Calculated properties

DFT (PBEsol) gives orthorhombic ordered AlP0.25As0.25Sb0.5 (Amm2, No. 38) a volume of 25.2 Å³ per atom.
r2SCAN meta-GGA gives tetragonal Bi2S3 (P-421c, No. 114) a volume of 30.2 Å³ per atom. In experiments on Bi2S3 (Pnma), the volume is 25.35 Å³/atom (diffraction).
BEEF-vdW gives cubic IrAg7 (Fm-3m, No. 225) a volume of 17.8 Å³ per atom.
AM05 gives zinc blende AlSb (+1.5% isotropic strain within the (110) plane) a volume of 29.9 Å³ per atom. Experiment gives unstrained AlSb (F-43m) a volume of 28.86 Å³/atom (diffraction).